First-principles data

| formula | symmetry | system | functional | remark | result | observed |
|---|---|---|---|---|---|---|
| Ca₂CuO₃ (dicalcium cuprate) | Immm, orthorhombic | (100) slab, film thickness 6.5 Å | SevenNet-0 (machine-learned potential) | - | surface energy σ 1.11 J/m^2 | - |
| Ba₃Au₃Ag₂ | Cmcm, orthorhombic | - | r2SCAN+D3(BJ)-ATM | - | N(E) within ~0.4 eV of EF 0.419 states/eV per atom | - |
| Hf₂Zn₃In | Fmmm, orthorhombic | neutral zinc monovacancy (V_Zn) (next to 6 Hf, 1 In and 4 Zn), 36-atom supercell | HSE06 hybrid DFT | - | N(E) within ~0.4 eV of EF 0.398 states/eV per atom | - |
| B-tantala (001) | - | film thickness 13.4 Å | HSE06 hybrid DFT | - | calculated Eg (direct) 4.391 eV | bulk Ta2O5 (Amm2): band gap 4.0 eV (powder, diffuse reflectance) |
| In₄AlBP₄As₂ | P1, triclinic | - | HSE06 hybrid DFT | - | cell volume per atom 22.6 Å3/atom | - |
| Li₃AlCu₁₂ | Im3̄m, cubic | - | AM05 | doubtful: it includes the strain energy of another functional's geometry | formation energy per atom -0.03 eV atom⁻¹ | - |
| Bi₂OS₂ | Cmc2₁, orthorhombic | substitutional antimony on the bismuth site (Sb_Bi) (3-fold site), 1 out of 12 | r2SCAN meta-GGA | - | a-axis length 3.924 Å; unit cell dimension b 15.35 Å; cell parameter along the c axis 7.551 Å; ⟨dNN⟩ at the dopant site 2.015 Å; volumetric strain based on volume per atom 0.083 % | - |
| MgHfNi₂Bi₂ | Fdd2, orthorhombic | neutral hafnium interstitial (Hfᵢ), 24-atom supercell, referenced to the pure elements | r2SCAN meta-GGA | doubtful | defect formation energy 3.25 eV | - |
| ordered Ga₀.₅Al₀.₅Sb (100) | Pmn2₁, orthorhombic | film thickness 8.7 Å | PET-OMat-S (machine-learned potential) | - | surface energy σ 0.44 J/m^2 | - |
| ordered Mg₀.₅Cd₀.₅S₀.₅Se₀.₅ | Cm, monoclinic | - | r2SCAN meta-GGA | - | cell volume per atom 25.7 Å3/atom | - |
| InAsS | P2₁/m, monoclinic | substitutional phosphorus on the arsenic site (P_As), 1 out of 8 | vdW-DF | doubtful: it includes the strain energy of another functional's geometry | substitutional energy 0.15 eV | - |
| BaMg2S3 | Immm | Te substituting for S (6-fold site), 1 in 27 | evGW0@r2SCAN | - | calculated largest spacing between adjacent energy levels near the Fermi level 3.350 eV; calculated energy gap between occupied and unoccupied states 3.350 eV | - |
| Ba4LaO5 | I4 | - | DFT (PBEsol) | - | cell volume per atom 19.7 Å3/atom | - |
| SrV₃O₈ (110) | C2/m, monoclinic | film thickness 14.0 Å | DFT-LDA | - | electron affinity χ 4.74 eV | - |
| AgIn₄ (001) | I4/m, tetragonal | film thickness 4.9 Å | r2SCAN meta-GGA | doubtful | work function φ 4.22 eV | - |
| Cs2TcBr4I2 | I4/mmm | (100) surface, 7.8 Å film | MS-PBEl | - | work function φ 5.38 eV | - |